Calculated properties

SCAN run on tetragonal Pb3SnSe4 (P4/mmm) (remark: doubtful: it includes the strain energy of another functional's geometry) finished: formation energy from the elements = -0.54 eV per atom
r2SCAN+SOC run on trigonal RbTlLiMnH6 (P3m1) finished: magnetic moment = 0.20 μB per atom
AM05 run on orthorhombic VW3N4 (Pmm2), neutral C at an interstitial site (C_i), calculated in a cell of 32 atoms finished: DOS within ~0.4 eV of E_F = 0.439 states/eV per atom
r2SCAN run on TlHgCl3 (Pnma) finished: calculated energy band gap = 3.06 eV [expt.: band gap = 2.74 eV (single crystal, 292 K, optical absorption edge)]
BEEF-vdW run on monoclinic Sn5S6 (C2/m) finished: formation energy from the elements = -0.47 eV per atom
r2SCAN run on Ca2IrAgC (P4/mmm), Pb substituting for Ag, 1 in 6 finished: DOS within ~0.4 eV of E_F = 0.342 states/eV per atom
HSE06 run on rhombohedral ordered Hg0.6Zn0.4Te(11-20) slab (R3m), slab thickness = 6.7 Å finished: average nearest-neighbour interatomic distance = 2.688 Å, z_max − z_min of the slab's atomic positions = 5.049 Å, shortest interatomic distance = 2.604 Å
revTPSS run on tetragonal Ba2HfO4(001) slab (I4/mmm), slab thickness = 20.0 Å finished: EA = 0.71 eV